DFT results

1. 4H hexagonal Ag, -1.2% (0001) biaxial strain: PET-OMat-S (machine-learned potential) atomic volume 17.6 Å^3/atom; vs measured: unstrained Ag (P63/mmc): volume 18.04 Å³/atom (diffraction)